Calculated properties

[HSE06] Fe₃Pt₄Ni₂ (C2/m, No. 12): net magnetic moment μ = 1.49 μ_B/atom
[LDA] TiV5Mn4 (P4/mmm), (101) surface, 11.2 Å film: E_vac − EF = 3.78 eV
[PET-OMat-S (machine-learned potential)] γ-MoC (P6̄m2, No. 187), substitutional tantalum impurity at the molybdenum site (Ta(Mo)), site fraction 1/18: substitutional energy = -0.23 eV
[r²SCAN] BeHg5Te6 (Cm), (010) surface, 6.7 Å film: E_vac − E_VBM = 5.22 eV
[PET-OMAD-S (machine-learned potential)] CsRbTe3 (Cmc21): polycrystalline shear modulus in the Voigt-Reuss-Hill approximation = 8.40 GPa, VRH-averaged elastic modulus E = 21.47 GPa, isotropic Poisson ratio (VRH) = 0.278, polycrystalline longitudinal sound velocity = 2.366 km s⁻¹, transverse wave speed cT in a polycrystalline solid = 1.311 km s⁻¹, ΘD (elastic) = 126.2 K
[PBEsol] HfCu₄Al (F4̄3m, No. 216), neutral hafnium antisite on the copper site (Hf(Cu)), calculated in a cell of 48 atoms: N(E) within ~0.4 eV of EF = 0.464 states/eV per atom
[PBEsol] Cd5Se4Te (I-4), (100) surface, 4.9 Å film: conduction band minimum below the vacuum level = 4.19 eV
[HSE06] Si6GeSn5 (Cm), Sb substituting for Sn (site 3 of 5), 1 in 15: N(E) within ~0.4 eV of EF = 0.125 states/eV per atom
[r²SCAN] Mn₂CoAl (F4̄3m, No. 216), substitutional gallium impurity at the cobalt site (Ga(Co)), site fraction 1/8 (remark: doubtful: the run may have ended in a false, metastable or unconverged electronic or spin state): unit-cell edge length a = 5.985 Å, average distance from the impurity site to the 8 nearest atoms = 2.695 Å, relative variation of the volume per atom = 3.935 %
[HSE06] CoAlSi (P21/m), neutral Si-on-Co antisite, 36-atom cell, from the pure elements (remark: doubtful: it includes the strain energy of another functional's geometry): defect formation energy = 1.72 eV
[r2SCAN+SOC] TaNbMo6 (P4/mmm): N(E) within ~0.4 eV of EF = 0.492 states/eV per atom
[PET-OMat-S (machine-learned potential)] PdAu₂Sn₄ (C2/m, No. 12), (010)-oriented surface, 8.3 Å thick layer: specific surface energy = 0.63 J/m2
[HSE06] Ti4MoIr3 (I4/mmm): N(E) within ~0.2 eV of EF = 0.419 states/eV per atom
[N12] TiTaMoCo (F4̄3m, No. 216) (remark: doubtful: it includes the strain energy of another functional's geometry): formation energy per atom = -0.23 eV atom⁻¹
[AM05] Y2ZrO5 (C2/c), neutral O vacancy (site 3 of 3), 32-atom cell, from the pure elements (remark: doubtful: it includes the strain energy of another functional's geometry): defect formation energy = 6.83 eV
[r2SCAN+SOC] ordered Mg₀.₂₅Cd₀.₂₅Zn₀.₅Te (Amm2, No. 38), substitutional gallium impurity at the zinc site (Ga(Zn)), site fraction 1/8 (remark: doubtful: it includes the strain energy of another functional's geometry): substitutional energy = 1.20 eV
[HSE12+SOC] Hf2IrSi2 (Immm), (100) surface, 3.8 Å film (remark: doubtful: it includes the strain energy of another functional's geometry): specific surface energy = 2.70 J/m2
[GFN1-xTB (tight binding)] InGa₄ScN₆ (Pmm2, No. 25): formation energy referenced to the Pmm2 phases of Ga₅ScN₆ and In₅ScN₆ = -20.90 meV atom⁻¹
[optB88-vdW] Au₅Ag₂Zn₅ (C2/m, No. 12): N(E) within ~0.4 eV of EF = 0.287 states/eV per atom
[r2SCAN-L] ordered W₀.₂₅Mo₀.₇₅ (Pm3̄n, No. 223), neutral hydrogen at an interstitial site (Hᵢ), in the tungsten-rich limit, using a cell of 32 atoms (remark: doubtful: it includes the strain energy of another functional's geometry): defect formation energy = 0.29 eV
[HSE03] NbRh (P2₁/m, No. 11), (010)-oriented surface, 6.8 Å thick layer: N(E) within ~0.2 eV of EF = 1.038 states/eV per atom
[r2SCAN-L] Ba3AlO (Pm-3m): N(E) within ~0.4 eV of EF = 0.826 states/eV per atom
[PBEsol] Y3PtPd2Sn3 (P-62m): mean atomic volume = 21.1 A^3/atom
[SOGGA] Sn₂ZnO₃ (Pmmn, No. 59), 2D sheet, 2L: theoretical energy gap = 1.42 eV
[r2SCAN+D3(BJ)-ATM+SOC] Cs₂TiF₆ (Fm3̄m, No. 225): mean atomic volume = 20.1 A^3/atom; vs experimental value: Cs2TiF6 (P-3m1): volume = 18.59 Å³/atom (295 K, diffraction)
[LDA] CaScMg₄Cu₄ (P1̄, No. 2): theoretical energy gap = 0.00 eV
[optB86b-vdW] Pu (Fddd), (010) surface, 4.1 Å film: theoretical energy gap = 0.00 eV; vs experimental value: bulk Pu (γ, orthorhombic, Fddd): band gap = 0 eV (metallic, no gap)
[PBEsol] La₄GeSb (P2₁/m, No. 11) (remark: doubtful: it relaxed to a cell whose proportions differ from the given one's by over 8%): N(E) within ~0.4 eV of EF = 1.178 states/eV per atom
[PBEsol] NbS (P3̄m1, No. 164), substitutional sodium impurity at the niobium site (Na(Nb)), site fraction 1/18: N(E) within ~0.4 eV of EF = 0.558 states/eV per atom
[PBEsol] Ru₅CoAl₆ (P4/mmm, No. 123), neutral ruthenium vacancy (V(Ru)) (site 2 of 3), 24-site supercell, all Δμ = 0 relative to the elemental phases: defect formation energy = 1.44 eV
[HSE03] Ag₂GaBO₄ (I4̄, No. 82), (100)-oriented surface, 7.3 Å thick layer: theoretical energy gap = 2.12 eV
[HSE06] Zr₆SiSb₂ (P6̄2m, No. 189), (101̄0)-oriented surface, 13.0 Å thick layer: theoretical energy gap = 0.00 eV